## RhSn (P63/mmc)
PBEsol results
volume: 18.8 Å³ per atom
measured: RhSn (P213): volume 16.92 Å³/atom (diffraction)

## Li2NiMnO4 (P2/m)
r2SCAN+U results
volume: 8.6 Å³ per atom